Computed values

MgNa2SnS4 [I-4] | LDA | mh* (harmonic average over directions): 0.668 mₑ
C4TaTi3 [Pm-3m, no. 221], lattice fixed to that of Hf3TaC4 | r2SCAN | bulk modulus: 151 GPa
Au2Si [Fm-3m, no. 225] | BLYP | density of electronic states g(E) within roughly 0.2 eV on either side of the Fermi level: 0.402 states/eV per atom | ⟨vF⟩: 10.44 10⁵ m/s | G_VRH: 19.26 GPa | Hill-averaged Young's modulus: 53.82 GPa | elastic tensor component C11: 117.5 GPa | elastic tensor component C12: 72.17 GPa
AlAs2Cu2Hf2Si [P-4m2, no. 115] | HISS | theoretical electronic band gap: 0.00 eV
MnAu4CuGa2 [P4/mmm] | PBEsol (remark: not the ground state) | volume: 15.5 A^3/atom
Cd4ZnHgSe5Te [Cm], +1.5% uniaxial strain along [001] | PBEsol | volume: 28.4 A^3/atom
BrInSe [P6_3mc, no. 186] | vdW-DF3-opt2 (remark: doubtful: the cell is unstable against strain in DFT) | elastic tensor component C44: 6.59 GPa | νH: 0.326
TaIr2 [Cmcm] | PET-OMat-S (machine-learned potential) (remark: without LO-TO splitting) | ω_max(Γ): 189 cm-1
NpSi2 [C2/c, no. 15], uniaxially strained by +3.6% along [010] | LDA | density of electronic states g(E) within roughly 0.4 eV on either side of the Fermi level: 1.982 states/eV per atom | largest local magnetic moment (spin contribution): 3.314 μB
CSe2 [P4_2/mnm, no. 136] | rVV10 | frequency of the lowest Γ-point optical mode (negative values denote imaginary frequencies): 27.74 cm-1
WPdNi6 [P4/mmm] | r2SCAN | formation energy: 0.00 eV/atom
beta-CdO4U, +2.4% strain along the [001] axis, no transverse cell relaxation | r2SCAN | ε(0): 15.9
BaCaO12Sn2Sr2Ti2 [R3m, no. 160] | DD-RSH-CAM | theoretical electronic band gap: 5.37 eV
O6PdPt2Sr [Cmmm, no. 65] | PBEsol | frequency of the lowest Γ-point optical mode (negative values denote imaginary frequencies): 104.7 cm-1
Ni4ReY [F-43m, no. 216], lattice fixed to that of YMnNi4 | r2SCAN | ⟨dNN⟩: 2.567 Å | mean distance d_avg of the 16 nearest atoms from the Re site: 2.887 Å
Sr4Te3 [R-3m, no. 166], uniaxially strained by -0.8% along [1-100] | PBEsol | volume: 39.4 A^3/atom
CdMnS2 [P-4m2, no. 115] | vdW-DF-cx (remark: not the ground state) | largest local magnetic moment (spin contribution): 4.608 μB
FePdAl2 [P4/mmm], on the lattice of FeNiAl2 | PBEsol+SOC | theoretical electronic band gap: 0.00 eV
BaCuGa3 [I4mm, no. 107], +1.6% (001) biaxial strain | r2SCAN | lattice strain Δd/d0 of the (001) planes: -1.643 %
Hg4Mg3Se7 [R3m, no. 160] | HSE06 | theoretical electronic band gap: 0.51 eV
Al2BCNb4 [P312, no. 149] | MACE-MPA-0 (machine-learned potential) (remark: without LO-TO splitting) | ω_max(Γ): 606 cm-1
zinc-blende GaSb [F-43m, no. 216] | rev-vdW-DF2 | G_VRH: 27.72 GPa | Hill-averaged Young's modulus: 68.54 GPa | ΔE relative to the WZ phase: -14.75 meV/atom | νH: 0.236 | estimated Vickers hardness (empirical correlation): 4.186 GPa | longitudinal acoustic velocity (polycrystalline average): 3.899 km s⁻¹ [measured: shear modulus 34.2 GPa (isotropic average of measured elastic constants), Young's modulus 76 GPa (cubic, 298 K), Poisson's ratio 0.31 (zincblende), Knoop hardness 448 kgf/mm² (single crystal), longitudinal speed of sound 4.3 km/s]
C17H22B10 [P-1, no. 2] | HSE06+D3(BJ) (remark: doubtful: the cell isn't fully relaxed) | volume: 9.1 A^3/atom [measured: volume 9.63 Å³/atom (293 K, diffraction)]
GeO4Ti [Cmmm, no. 65] | r2SCAN | formation energy: -2.60 eV/atom